DFT-HSE06 run on wurtzite-derived beta-CuGaO2, Al incorporated on the Ga sublattice, 25% Al doping (remark: doubtful: the cells may differ in a second way, such as a distortion that only some of them made, so their differences needn't come from the stated change) finished: computed maximum bandgap in the neighbourhood of the Fermi energy = 1.216 eV, computed HOMO-LUMO gap = 1.216 eV; vs measured: CuGaO2 (Pna21): optical gap 1.47 eV (at an unstated temperature, by diffuse reflectance, on a powder)
DFT-PBEsol run on K2PbZrSe4 (P2/m, #10), neutral Pb vacancy, periodic cell with 32 atoms finished: computed maximum bandgap in the neighbourhood of the Fermi energy = 0.544 eV, computed HOMO-LUMO gap = 0.000 eV
DFT-r2SCAN run on GaAl4P2As3 (Imm2, #44), neutral P vacancy (next to 4 Al), periodic cell with 30 atoms finished: computed maximum bandgap in the neighbourhood of the Fermi energy = 0.643 eV
DFT-r2SCAN run on MgB2S4 (I4/m), neutral Mg vacancy, 56-atom cell (remark: doubtful: the moment doesn't fit the electron count, so bands are partly filled on this k-mesh) finished: computed maximum bandgap in the neighbourhood of the Fermi energy = 2.222 eV, computed HOMO-LUMO gap = 0.000 eV
GW (G0W0 from r²SCAN) run on HfGeSi2O8 (Cmm2, #35), N incorporated on the O sublattice (next to 1 Ge, 1 Hf and 1 Si), 1/16 substitution finished: computed maximum bandgap in the neighbourhood of the Fermi energy = 2.574 eV, computed HOMO-LUMO gap = 2.574 eV
DFT-r2SCAN run on K2Sb2SeTe3 (P1, #1), Bi incorporated on the Te sublattice (site 2 of 3), 1/12 substitution finished: computed maximum bandgap in the neighbourhood of the Fermi energy = 0.577 eV, computed HOMO-LUMO gap = 0.577 eV
TPSSh run on In2GaBAs4 (Pmm2) finished: computed maximum bandgap in the neighbourhood of the Fermi energy = 0.416 eV, computed HOMO-LUMO gap = 0.416 eV
DD-RSH-CAM run on K2NaAg3C6N6 (P-31m, #162) finished: computed maximum bandgap in the neighbourhood of the Fermi energy = 5.930 eV, computed HOMO-LUMO gap = 5.930 eV
DFT-HSE06 run on CdRhF6 (R-3, #148), neutral Cd vacancy, periodic cell with 32 atoms finished: computed maximum bandgap in the neighbourhood of the Fermi energy = 1.468 eV, computed HOMO-LUMO gap = 0.049 eV, net spin magnetization integrated over the cell = 6 μB, largest atomic spin magnetic moment = 0.967 μB
RS-DDH run on scheelite-type SrMoO4, Rh incorporated on the Mo sublattice, 25% Rh doping finished: computed maximum bandgap in the neighbourhood of the Fermi energy = 2.848 eV, computed HOMO-LUMO gap = 2.848 eV, net spin magnetization integrated over the cell = 1 μB, largest atomic spin magnetic moment = 0.442 μB
optB88-vdW run on zinc blende BeSe (F-43m, #216) finished: computed maximum bandgap in the neighbourhood of the Fermi energy = 2.754 eV, computed HOMO-LUMO gap = 2.754 eV; vs measured: band gap 4.0 eV
CAM-B3LYP+SOC run on α-Zn3P2 (P42/nmc, #137), Cd incorporated on the Zn sublattice (site 2 of 3), 1/24 substitution (remark: doubtful: the cell isn't fully relaxed) finished: computed maximum bandgap in the neighbourhood of the Fermi energy = 3.684 eV, computed HOMO-LUMO gap = 3.684 eV; vs measured: undoped Zn3P2 (P42/nmc): band gap 1.5 eV
DD-r²SCANH run on high-temperature BaSiO3, vanadium incorporated on the Si sublattice, 1/8 substitution finished: computed maximum bandgap in the neighbourhood of the Fermi energy = 6.203 eV, computed HOMO-LUMO gap = 6.203 eV, net spin magnetization integrated over the cell = 1 μB, largest atomic spin magnetic moment = 0.803 μB
DFT-HSE06 run on SrO4Cl2, neutral Sr vacancy in a sheet, periodic cell with 28 atoms (remark: doubtful: the run may have ended in a false, metastable or unconverged electronic or spin state) finished: computed maximum bandgap in the neighbourhood of the Fermi energy = 2.694 eV, computed HOMO-LUMO gap = 1.877 eV, largest atomic spin magnetic moment = 0.101 μB
DFT-PBEsol run on RbHS (R3m, #160), Cs incorporated on the Rb sublattice, 1/12 substitution finished: computed maximum bandgap in the neighbourhood of the Fermi energy = 3.022 eV, computed HOMO-LUMO gap = 3.022 eV
DFT-r2SCAN run on RbLi2InCl6 (R-3, #148), neutral native In interstitial, periodic cell with 30 atoms finished: computed maximum bandgap in the neighbourhood of the Fermi energy = 1.960 eV, computed HOMO-LUMO gap = 0.608 eV